{"compound": "GaAl3N3As", "space_group": "#8", "system": "at 6 GPa", "method": "DFT-PBEsol", "mean atomic volume [A^3/atom]": 12.8}
{"compound": "TaPt6Al", "space_group": "#123", "method": "DFT-PBEsol", "K_0 [GPa]": 268}
{"compound": "Tl2PbI3Cl", "space_group": "Cm", "method": "DFT-r2SCAN", "remark": "doubtful", "directionally averaged hole effective mass (harmonic mean) [m_0]": 1.204}
{"compound": "Rb2AgRhH6", "space_group": "#164", "system": "-3% biaxial strain in the (0001) plane", "method": "PET-MAD-S 1.6 (machine-learned potential)", "strain energy per atom [meV/atom]": 4.929, "mean in-plane stress σ_∥ (positive = tensile) [GPa]": -1.705}
{"compound": "AgCuZn4", "space_group": "#123", "method": "WC", "theoretical VBM–CBM gap [eV]": 0.00}
{"compound": "LaTaN2Te", "space_group": "#99", "method": "PET-OMat-S (machine-learned potential)", "formation enthalpy [eV atom⁻¹]": -1.25}
{"compound": "SrZn2P2", "space_group": "#164", "system": "at 3 GPa", "method": "DFT-PBEsol", "change in cell volume [%]": -3.794}
{"compound": "Ag", "space_group": "Fm-3m", "system": "+1.5% biaxial strain in the (110) plane, other dimensions held", "method": "DFT-r2SCAN", "mean NN distance [angstrom]": 2.902, "minimum first-shell distance around Ag [angstrom]": 2.902, "first-shell Ag bond distance (max.) [angstrom]": 2.946}
{"compound": "Be2Zn3CdSe3STe2", "space_group": "#1", "method": "PET-MAD-S 1.6+D3(BJ) (machine-learned potential)", "shear modulus (VRH average) [GPa]": 31.21, "Young's modulus (Voigt–Reuss–Hill average) [GPa]": 80.00, "maximum zone-centre vibrational frequency of the computational cell [cm^-1]": 508.1, "ΔH_mix relative to Be2Zn3CdSe4Te2 (P1) and Be2Zn3CdS4Te2 (P1) [meV/atom]": 2.199, "VRH Poisson's ratio": 0.281, "longitudinal sound velocity v_l (polycrystalline) [km s⁻¹]": 4.421}
{"compound": "CdSnS2", "space_group": "#12", "system": "+2.4% biaxial strain in the (001) plane", "method": "N12", "strain energy per atom [meV/atom]": 7.308, "mean in-plane stress σ_∥ (positive = tensile) [GPa]": 2.340}
{"compound": "NbRhSi", "space_group": "F-43m", "method": "DFT-PBEsol", "remark": "doubtful", "relative permittivity ε_r (electronic contribution, averaged over directions)": 23.09, "isotropic average of the lattice thermal conductivity tensor at 300 K [W/mK]": 43.85, "orientation-averaged phonon thermal conductivity at 300 K for isotopically pure material [W/mK]": 44.09, "mean long-wavelength refractive index": 4.806}
{"compound": "Ti3SnO8", "space_group": "#21", "method": "PET-OMAD-S (machine-learned potential)", "mean atomic volume [A^3/atom]": 12.0}
{"compound": "In4Sn", "space_group": "C2/m", "system": "+1.5% biaxial strain in the (001) plane", "method": "DFT-HSE06", "remark": "doubtful", "strain energy per atom [meV/atom]": 2.688}
{"compound": "RbKZnSn", "space_group": "#11", "system": "+2.4% biaxial strain in the (001) plane", "method": "r2SCAN+D3(BJ)-ATM", "theoretical VBM–CBM gap [eV]": 0.56}
{"compound": "AlSbO4", "space_group": "Cmmm", "method": "HSE12", "mean atomic volume [A^3/atom]": 10.1}
{"compound": "3C-SiC", "system": "+1% biaxial strain in the (111) plane", "method": "DFT-PBEsol", "mean atomic volume [A^3/atom]": 10.5, "observed": "unstrained SiC (F-43m): volume = 10.35 Å³/atom (diffraction)"}
{"compound": "Cd2HgSe2Te", "space_group": "#156", "method": "SCAN0", "theoretical VBM–CBM gap [eV]": 1.03}
{"compound": "KScIn2Br6", "space_group": "#146", "method": "DFT-r2SCAN", "mean atomic volume [A^3/atom]": 35.8}
{"compound": "ScGeSbTe4", "space_group": "#160", "method": "rVV10", "formation enthalpy [eV atom⁻¹]": -0.49}
{"compound": "half-Heusler NbIrGe", "system": "+3% uniaxial strain along [111]", "method": "DFT-HSE06", "theoretical direct gap E_g,dir [eV]": 1.844}
{"compound": "NbAs2", "space_group": "#12", "system": "+3% biaxial strain in the (100) plane, other dimensions held", "method": "HISS+SOC", "theoretical VBM–CBM gap [eV]": 0.00, "observed": "unstrained NbAs2 (C2/m): band gap = 0 eV (a metal, no gap)"}
{"compound": "rhombohedral BiAlO3", "space_group": "R3c", "system": "+2.4% biaxial strain in the (11-20) plane", "method": "DD-RSH-CAM", "theoretical direct gap E_g,dir [eV]": 5.197}
{"compound": "Ba2PdCuAl6", "space_group": "#166", "method": "PET-OMat-S (machine-learned potential)", "elastic stiffness constant C44 [GPa]": 29.22, "VRH Poisson's ratio": 0.312, "longitudinal sound velocity v_l (polycrystalline) [km s⁻¹]": 4.691, "polycrystalline shear wave velocity [km s⁻¹]": 2.450, "Debye temperature from elastic constants [K]": 287.0}
{"compound": "ZrVO4", "space_group": "#7", "method": "optB88-vdW+U", "largest single-site spin moment (m_max) [μ_B]": 1.010}
{"compound": "CdZn3S2Se2", "space_group": "P3m1", "method": "HSEsol", "theoretical VBM–CBM gap [eV]": 2.26}
{"compound": "Ti2Rh", "space_group": "#227", "method": "DFT-PBEsol", "min. optical phonon freq. at Γ (imag. as negative) [cm^-1]": -142.1}
{"compound": "SrLuCuS3", "space_group": "Cmcm", "method": "HSE03", "maximum zone-centre vibrational frequency of the computational cell [cm^-1]": 300.0}
{"compound": "CuHgInTe3", "space_group": "Cm", "method": "PET-OMAD-S (machine-learned potential)", "formation enthalpy [eV atom⁻¹]": -0.18}
{"compound": "Y3SeS2", "space_group": "#164", "method": "optB88-vdW", "mean atomic volume [A^3/atom]": 22.0}
{"compound": "Pt4SeS3", "space_group": "I-42m", "method": "DFT-r2SCAN", "K_0 [GPa]": 137}
{"compound": "ordered Mg0.5Cd0.5O", "space_group": "#160", "method": "DFT-PBEsol", "remark": "without LO-TO splitting", "highest phonon wavenumber at q = 0 (without LO–TO splitting) [cm^-1]": 556}
{"compound": "MgZnPbSnS4", "space_group": "#10", "system": "-1.2% uniaxial strain along [010]", "method": "CHGNet 0.3.0 (machine-learned potential)", "strain energy per atom [meV/atom]": 0.401, "σ (uniaxial, tension positive) [GPa]": -0.462}